Calculated properties

Ca6Ag6SbAsP4 [P-6] / PBEsol / bulk modulus B: 72 GPa
ordered Sc0.5Al0.5N [P4/mmm] / PET-OMAD-S (machine-learned potential) / formation energy from the elements: -1.6 eV per atom
LaMn2Si2 [I4/mmm] / PET-OMat-S (machine-learned potential) / volume per atom: 17 Å^3/atom; vs lab value: volume 18.03 Å³/atom (diffraction)
ordered PtGe0.5Si0.5(100) slab [Pmn2_1], film 5.4 angstroms in thickness / r²SCAN / average nearest-neighbor distance ⟨dNN⟩: 2.408 angstrom / distance between the top and bottom atomic planes of the slab: 3.793 angstrom / min. internuclear distance: 2.368 angstrom
zinc blende BSb(110) slab, film 7.5 angstroms in thickness / r2SCAN+rVV10 / electron affinity: 4.6 eV
In2ScGaO6 [R3], neutral In self-interstitial, 40-atom supercell, elemental reference states / PBEsol / formation energy E_f: 6.0 eV
Na2HgO2(110) slab [I4/mmm], film 7.4 angstroms in thickness / vdW-DF-cx / calculated Eg: 1.9 eV
MgCd4Se3Te2 [R3m], (11-20) surface, 6.6 Å film / LAK (remark: doubtful: it includes the strain energy of another functional's geometry) / surface energy σ: 0.4 J/m²
ordered InSe0.5S0.5 [Pmn2_1] / optB86b-vdW (remark: doubtful: it includes the strain energy of another functional's geometry) / ΔH_mix relative to InS (Pnnm) and InSe (Pnnm): 7.126 meV atom⁻¹
Be3ZnS2Se2 [R3m] / PET-OMat-S (machine-learned potential) (remark: without LO-TO splitting) / top zone-centre optical mode: 593 cm⁻¹
CdI2-type SnSe2, two-dimensional crystal, thickness of 2 layers / HSEsol / calculated lowest direct bandgap: 1.564 eV; vs lab value: bulk SnSe2 (CdI2 type (C6), P-3m1): smallest direct gap 1.62 eV (direct transition, optical absorption)
Li3Cl2Br [P3m1], Te substituting for Br (site 2 of 2), 1 in 8 / LDA (remark: doubtful: the moment doesn't fit the electron count, so bands are partly filled on this k-mesh) / net spin magnetization integrated over the cell: 0.778 μ_B / maximum site-projected spin moment: 0.318 μ_B
SnSi2(010) slab [Imm2], H-terminated 12.4 Å slab / HSE06@PBE / calculated lowest direct bandgap: 1.176 eV
PdCu3As2 [P-4m2] / MACE-MPA-0 (machine-learned potential) / formation energy from the elements: -0.1 eV per atom
Ru2Al3 [I4/mmm], substitutional Cd on the Al site (next to 9 Al and 5 Ru), 1/27 substitution / optB88-vdW / average DOS within approximately ±0.4 eV of the Fermi level: 0.338 states/eV per atom
GeSi2N4 [Pm], neutral N vacancy (site 8 of 8), 28-atom cell / PBEsol (remark: doubtful) / net spin magnetization integrated over the cell: 0.416 μ_B / maximum site-projected spin moment: 0.024 μ_B
Pb2ZrTiO6 [P4mm], substitutional Hf on the Zr site, 1/4 substitution / PBE / cell parameter a: 5.677 angstrom / c-axis length: 4.393 angstrom / average of the 5 shortest interatomic distances from the doping site: 2.065 angstrom / relative variation of the volume per atom: -0.751 %
SnSi2Ge3 [I-4m2], neutral Si vacancy, 30-atom supercell, elemental reference states / MACE-MPA-0 (machine-learned potential) / formation energy E_f: 1.6 eV
Ga3Al3P5As [P1], neutral Al vacancy (next to 1 As and 3 P), 24-atom cell / HSEsol (remark: doubtful) / net spin magnetization integrated over the cell: 0.500 μ_B / maximum site-projected spin moment: 0.208 μ_B
GeTiO4 [P-421m] / MACE-MPA-0 (machine-learned potential) / formation energy from the elements: -2.5 eV per atom
N-phase NaNbO3 / PBEsol / volume per atom: 12 Å^3/atom; vs lab value: volume 11.93 Å³/atom (84 K, diffraction)
ordered AlP0.5As0.5(11-20) slab [R3m], film 9.9 angstroms in thickness / HSE06 / E_vac − E_VBM: 6.0 eV
Ta6NbSbN8O8 [P1] / PBE / formation energy from the elements: -1.7 eV per atom
SnGe2O6 [C2] / MACE-MPA-0 (machine-learned potential) / bulk modulus B: 26 GPa
alpha-SnO [P4/nmm], two-dimensional crystal, layer count 1 / LDA / E_vac − E_VBM: 5.8 eV; vs lab value: SnO (P4/nmm): ionisation energy 4.65 eV (film, p-type, measured in air, photoelectron spectroscopy in air)
Rb2Sb2Al2O7 [P-3m1] / PBE / formation energy from the elements: -2.2 eV per atom
BeHgZn2Te4 [Pmm2], substitutional As on the Te site (next to 2 Be and 2 Hg), 1/16 substitution / PBEsol / substitution energy: 0.8 eV
rock-salt CsCl [Fm-3m], (001) surface, 3.5 Å film / r²SCAN / electron affinity: 0.7 eV
alpha-CsPbCl3 / PBE+D3(BJ) / directionally averaged hole effective mass (harmonic mean): 0.198 m_0
B31 NiSi / PBE / formation energy from the elements: -0.5 eV per atom; vs lab value: formation enthalpy -86.1 kJ/mol (298 K)
Hf4Sc2FeSb2 [Amm2] / MACE-MPA-0 (machine-learned potential) / volume per atom: 21 Å^3/atom
ReRu3 [P6_3/mmc], substitutional Cd on the Re site, 1/6 substitution / PBE / cell parameter a: 5.491 angstrom / c-axis length: 4.351 angstrom / average of the 12 shortest interatomic distances from the doping site: 2.772 angstrom / relative variation of the volume per atom: 1.271 %